## BaCu2HfS4 [I222, orthorhombic], +1.2% [100] uniaxial strain
GGA-PBEsol results
calculated E_gap: 1.13 eV

## In2BiPO8 [Immm]
GGA-PBEsol results
maximum zone-centre phonon frequency ω_max of the modelled cell: 752.6 cm-1

## Pb5S4Se [C2/m, monoclinic]
AM05 results
remark: doubtful: the gap is so narrow that the bands may be inverted
harmonic mean of the directional hole effective masses: 0.106 m0

## 9R-zinc sulfide
SG4 results
volume per atom: 19.2 Å³/atom
experiment: ZnS (4-layer polytype, P63mc): volume = 19.81 Å³/atom (diffraction)